C10H7F3N2O2 (P21): theory against experiment

Volume
- calculated, r2SCAN+rVV10: 10.66 Å³/atom
- expt.: 11.67 Å³/atom (293 K, diffraction)